DFT results

LiSi2N3 in Cmc2_1 was studied in r2SCAN+rVV10, where its bulk modulus B equals 171 GPa.
Within DFT-r2SCAN, ordered Sr0.5Ca0.5O in P4/mmm is found to have a mass density of 4.26 g/cm³, an energy above the convex hull of competing phases of 55 meV per atom and an energy of cohesion of 5.43 eV/atom.
Cd5Te4S in P3m1 was studied in r2SCAN+rVV10, where its heat of formation equals -0.5 eV/atom.
Within DFT-r2SCAN, a (110)-oriented surface of τ-Ta2Co21B6 is found to have a specific surface energy of 2.9 J m⁻².
Within DFT-HSE06, KYBeF6 in P2_1/m is found to have a computed smallest valence-to-conduction band separation at the same k-point of 9.98 eV.
Within DFT-HSE06, ordered InTe0.5Se0.5 in P-6m2 is found to have a computed E_gap of 0.7 eV.
Within DFT-r2SCAN, a (221)-oriented surface of LuNi4As2 in P4_2/mnm (spin-unpolarized) is found to have a specific surface energy of 1.5 J m⁻².
Cs2Li2GeO4 in P-1 was studied in DFT-HSE06, where its computed smallest valence-to-conduction band separation at the same k-point equals 5.42 eV and its computed band-gap energy (incl. SOC) equals 5.32 eV.
Magnéli phase V3O5 in P2/c was studied in DFT-HSE06, where its magnetic moment equals 0.4 μB per atom.
Within DFT-r2SCAN, a (111)-oriented surface of fluorite-type NiSi2 (spin-unpolarized) is found to have a work function φ of 4.7 eV. When NiSi2 (Fm-3m) is measured, the work function is 5.03 eV.
LiFe6Ge4 in R-3m was studied in DFT-r2SCAN, where its mass density equals 7.27 g/cm³, its energy above the convex hull of competing phases equals 0 meV per atom, its energy of cohesion equals 4.21 eV/atom and its Fermi-level density of states equals 0.34 per eV per atom. When LiFe6Ge4 (monoclinic, C2/m) is measured, the density is 7.1 g/cm³ (directly measured, not X-ray density).
gibbsite Al(OH)3 in P21/c was studied in DFT-HSE06, where its computed E_gap equals 7.2 eV.
Within diffusion Monte Carlo on cohesion (with LDA's fixed nodes), pyrite-type MgTe2 is found to have a diffusion Monte Carlo cohesive energy of 2.84 eV/atom.
Within DFT-r2SCAN, ThSi in Pnma is found to have a heat of formation of -0.7 eV/atom. As measured, ThSi (Pnma) has a formation enthalpy of -30.6 kcal/mol (298 K).
Within DFT-r2SCAN, a (001)-oriented surface of Na2BaTa2O7 in I4/mmm is found to have an ionisation energy of 5.4 eV.
Within AFQMC on the volume (with the RPA's size correction), BaTiN2 in P4/nmm is found to have a B_AFQMC of 98.7 GPa, an equilibrium volume V_0 from auxiliary-field QMC of 15.91 A^3/atom and an auxiliary-field quantum Monte Carlo correction to the volume of -0.3 %.
A (110)-oriented surface of Li3MnNb4O12 in P1 was studied in DFT-r2SCAN, where its specific surface energy equals 1.0 J m⁻².
Within DFT-r2SCAN, NaCaPO4 in Cmcm is found to have a bulk modulus B of 87 GPa.
A (310)-oriented surface of inverse perovskite Sc3AlC was studied in DFT-r2SCAN, where its specific surface energy equals 1.9 J m⁻².
SrAl2O4 in C2 was studied in DFT-r2SCAN, where its heat of formation equals -3.3 eV/atom. In experiments on SrAl2O4 (P21), the formation enthalpy is -2325 kJ/mol (298 K, Barin's thermochemical tables).
Within r2SCAN+U+rVV10, Mg2VO3 in Immm is found to have a mean atomic volume of 10 A^3/atom.
Within DFT-r2SCAN, a (111)-oriented surface of CuV4O11 in Cm (remark: may be polar) is found to have a specific surface energy of 0.5 J m⁻².
Sr8Y4CuW3O24 in P-1 was studied in r2SCAN+U+rVV10, where its bulk modulus B equals 134 GPa.
ZrAuIn in F-43m was studied in DFT-r2SCAN, where its e_33,max equals 0.29 C m⁻², its largest d_33 over all crystal orientations equals 2.2 pC/N, its largest g_33 over all crystal orientations equals 10.7 mV m/N, its highest piezoelectric charge constant in shear equals 3.9 pC/N, its hydrostatic piezoelectric charge coefficient equals 0.0 pC/N and its highest piezoelectric coupling k² for thickness-longitudinal vibration equals 0.2 %.